Task: estimate the PBEsol result for Mg2YSbO6 (space group R3) (+3.6% shear strain between [0001] and [1-100]).
Answer: average electron effective mass 0.43 mₑ

Task: estimate the PBEsol result for PdNi2In (space group P4/mmm) (+1% biaxial strain in the (001) plane).
Answer: magnetic moment per atom 0.14 Bohr magnetons per atom

Task: estimate the HSE06 result for strontium tin zinc antimonide (SrSnZnSb$_{2}$) (space group Cmc2$_{1}$).
Answer: density of states N(E) averaged over approximately E$_{F}$ ± 0.2 eV 0.077 states/eV per atom

Q: What does r2SCAN give for sodium lanthanum tantalum oxide (NaLa$_{2}$TaO$_{6}$) (space group P2$_{1}$/c) (+1.5% shear, axes [010] and [001])?
A: The computed E$_{g}$ is 4.53 eV.

Task: estimate the r2SCAN result for K4LiCuAsBi (space group Cm).
Answer: heat of formation -0.49 eV atom⁻¹

Task: estimate the PBEsol result for zirconium ruthenium aluminum carbide (Zr$_{4}$RuAlC$_{2}$) (space group P$\bar{6}$m2) (external pressure of 12 GPa).
Answer: volume per atom 15.0 Å³ per atom

Task: estimate the PET-OMat-S (machine-learned potential) result for Co$_{13}$Sn$_{3}$ intermetallic (space group Pm$\bar{3}$m).
Answer: heat of formation 0.13 eV atom⁻¹

Q: What does HSE06+D3(BJ) give for MoTa$_{2}$S$_{4}$Se$_{2}$ (space group P3m1)?
A: The computed E$_{g}$ is 0.00 eV.

Task: estimate the SCAN result for Au$_{2}$SiSe$_{3}$ (space group Cmc2$_{1}$).
Answer: directionally averaged hole effective mass (harmonic mean) 0.741 mₑ

Q: What does SCAN+rVV10 give for PdAuIn intermetallic (space group Imma) (remark: doubtful)?
A: The density of states N(E) averaged over approximately E$_{F}$ ± 0.2 eV is 0.237 states/eV per atom.

Q: What does rVV10 give for Sn$_{3}$Se$_{2}$Te$_{4}$ (space group P$\bar{6}$m2)?
A: The density of states N(E) averaged over approximately E$_{F}$ ± 0.2 eV is 0.515 states/eV per atom.

Q: What does HSE06 give for uranium nitride chloride (space group P4/nmm) (+2% [001] uniaxial strain) (remark: doubtful)?
A: The computed E$_{g}$ is 0.62 eV.

Q: What does rev-vdW-DF2 give for CuClI (space group P2$_{1}$/m) (remark: without LO-TO splitting)?
A: The top zone-centre optical mode is 250 cm-1.

Q: What does PET-OMat-S (machine-learned potential) give for hafnium platinum nickel silicide (Hf$_{2}$PtNiSi$_{4}$) (space group Pm) (remark: without LO-TO splitting)?
A: The top zone-centre optical mode is 375 cm-1.

Q: What does PBEsol give for La$_{3}$Y$_{5}$ScGa$_{6}$ intermetallic (space group F222)?
A: The computed E$_{g}$ is 0.00 eV.

Task: estimate the HSE06+D3 result for C$_{4}$H$_{6}$N$_{2}$Te$_{2}$Si (space group Pmmn) (external pressure of 1 GPa).
Answer: volume per atom 15.4 Å³ per atom

Q: What does EAM (force field) give for CoNiCu$_{2}$ intermetallic (space group P$\bar{6}$m2)?
A: The volume per atom is 11.5 Å³ per atom.

In experiments on PdSe2 (Pbca), the volume is 21.20 Å³/atom (diffraction).
Task: estimate the HSE06+D3(BJ) result for 1T-palladium diselenide (space group P$\bar{3}$m1).
Answer: volume per atom 18.5 Å³ per atom

Q: What does PBEsol give for a 2D sheet of niobium disulphide (uniaxial strain of -1% in the sheet plane, transverse to the shortest primitive vector)?
A: The density of states N(E) averaged over approximately E$_{F}$ ± 0.2 eV is 0.604 states/eV per atom, the E(ε) − E(0) is 0.952 meV per atom and the uniaxial membrane stress (negative in compression) is -0.866 N/m.

Q: What does r2SCAN give for L10 RhV?
A: The C$_{13}$ is 191.6 GPa, the C$_{33}$ is 392.5 GPa, the C$_{44}$ is 123.1 GPa, the isotropic Poisson ratio (VRH) is 0.329, the polycrystalline P-wave velocity is 6.364 km/s and the aggregate shear-wave velocity V$_{S}$ is 3.214 km/s.

Q: What does r2SCAN give for 2H-vanadium disulfide?
A: The density of states N(E) averaged over approximately E$_{F}$ ± 0.2 eV is 0.089 states/eV per atom, the spin polarization ratio near the Fermi energy is -43.25 % and the maximum spin magnetic moment on a single atom is 1.007 Bohr magnetons.

Q: What does rVV10 give for UFe2Ge2 (space group I4/mmm)?
A: The density of states N(E) averaged over approximately E$_{F}$ ± 0.2 eV is 0.961 states/eV per atom, the spin polarization ratio near the Fermi energy is 36.56 % and the maximum spin magnetic moment on a single atom is 1.911 Bohr magnetons.

Task: estimate the HSE06 result for MnCoPd2Ni2 (space group P2/m) (+1.5% uniaxial strain along [010]).
Answer: magnetic moment per atom 1.52 Bohr magnetons per atom

Q: What does HSE06 give for Si3Ge5 (space group R3m) (+3% biaxial strain in the (0001) plane, other dimensions held)?
A: The computed minimum direct band gap is 0.692 eV, the E(ε) − E(0) is 23.95 meV per atom and the ⟨σ$_{∥}$⟩ (tension positive) is 5.582 GPa.

Q: What does r2SCAN-L give for strontium zinc bismuth antimonide (SrZnBiSb) (space group I4/mmm) (remark: doubtful: it includes the strain energy of another functional's geometry)?
A: The heat of formation is -0.58 eV atom⁻¹.

Q: What does PET-OMat-S (machine-learned potential) give for iridium germanide (Ir$_{2}$Ge$_{3}$) (space group C2/c)?
A: The volume per atom is 18.1 Å³ per atom.

Q: What does PBEsol give for manganese iron aluminum oxide (Mn$_{6}$FeAlO$_{2}$) (space group Fm$\bar{3}$m)?
A: The volume per atom is 11.3 Å³ per atom.

Task: estimate the SCAN result for Ti$_{2}$Co$_{2}$In intermetallic (space group P4/mbm) (remark: doubtful: it includes the strain energy of another functional's geometry).
Answer: heat of formation -0.34 eV atom⁻¹

Q: What does PBEsol give for Ba2Au6MgTl5 (space group Pm)?
A: The heat of formation is -0.37 eV atom⁻¹.

Task: estimate the HSE06 result for ZnCdMnNbO6 (space group P1) (spins alternating (100) planes).
Answer: maximum spin magnetic moment on a single atom 3.746 Bohr magnetons

Task: estimate the rVV10 result for nickel tantalum chloride (NiTa$_{2}$Cl$_{12}$) (space group P$\bar{1}$) (-2.4% [100] uniaxial strain).
Answer: maximum spin magnetic moment on a single atom 1.470 Bohr magnetons, E(ε) − E(0) 1.805 meV per atom and tension-positive uniaxial stress -1.048 GPa

Q: What does PET-OMat-S (machine-learned potential) give for Mg2Sc2Cu (space group I4/mmm)?
A: The polycrystalline shear modulus in the Voigt-Reuss-Hill approximation is 30.74 GPa, the aggregate Young's modulus Y (VRH) is 76.86 GPa, the C$_{11}$ is 88.80 GPa, the C$_{12}$ is 30.18 GPa, the C$_{13}$ is 40.08 GPa and the C$_{33}$ is 65.45 GPa.